DFT results

With MS2, we obtain for FeSiO3 (Pbca) a cell parameter a of 5.241 Å, a cell parameter along the b axis of 18.441 Å and a lattice constant c of 9.103 Å. Experiment gives FeSiO3 (Pbca) a = 5.239, b = 18.417, c = 9.073 Å (diffraction, on the paper's own axes).

Calculations on rock salt RbF with PBE0 yield a cell parameter a of 5.686 Å. Experiment gives it a = 5.66 Å (rock-salt).

Calculations on CsSmGeSe4 (P2_12_12_1, no. 19) with r2SCANh yield a cell parameter a of 6.798 Å, a cell parameter along the b axis of 7.132 Å and a lattice constant c of 18.538 Å. In the lab, CsSmGeSe4 (P212121) shows a = 6.707, b = 7.067, c = 18.334 Å (298 K, diffraction, on the paper's own axes).

Calculations on SmBiW2O9 (Pnma, no. 62) with HSE06 hybrid DFT yield a cell parameter a of 32.533 Å, a cell parameter along the b axis of 5.675 Å and a lattice constant c of 4.000 Å. Experimentally, SmBiW2O9 (Pnma) has a = 32.38, b = 5.664, c = 3.996 Å (293 K, diffraction, on the paper's own axes).

Calculations on Ca3Cr2Si3O12 garnet with r2SCAN+D4 yield a cell parameter a of 11.972 Å. As measured, it has a = 11.988 Å (garnet).

With BEEF-vdW, we obtain for ZrS3 (P2_1/m, no. 11) a cell parameter a of 5.232 Å, a cell parameter along the b axis of 3.656 Å, a lattice constant c of 9.466 Å and an angle β between lattice vectors a and c of 97.17 °. Experimentally, it has a = 5.124, b = 3.624, c = 8.98 Å (diffraction, on the paper's own axes).

With HSEsol, we obtain for Mn3Ta2O8 (I4_1/a, no. 88) a cell parameter a of 11.165 Å and a lattice constant c of 9.743 Å. Experiment gives Mn3Ta2O8 (I41/a) a = 11.273 Å (tetragonal anion-deficient fluorite-related, 300 K, powder neutron diffraction).

Calculations on orthorhombic SrPbO3 with BLYP yield a cell parameter a of 6.184 Å, a cell parameter along the b axis of 8.578 Å and a lattice constant c of 6.020 Å. In experiments on it, a = 5.952 Å (14 K, powder XRD, on the paper's own axes).